Calculated properties

[DFT-r2SCAN] tetragonal BaAg2SiSe4 (space group I-42m): high-frequency dielectric constant ε_∞ (r2SCAN) = 6.63
[DFT-r2SCAN] monoclinic Be2Si2SbAs3 (space group C2): high-frequency dielectric constant ε_∞ (r2SCAN) = 10.49
[DFT-r2SCAN] Li2HgCl4 (space group Cmmm): high-frequency dielectric constant ε_∞ (r2SCAN) = 3.38
[DFT-r2SCAN] tetragonal lanthanum tantalate (LaTaO4) (space group I41/a): high-frequency dielectric constant ε_∞ (r2SCAN) = 4.15 [experimental value: LaTaO4 (monoclinic P21/c): electronic permittivity 4.63 (ceramic, 300 K, infrared reflectivity fit)]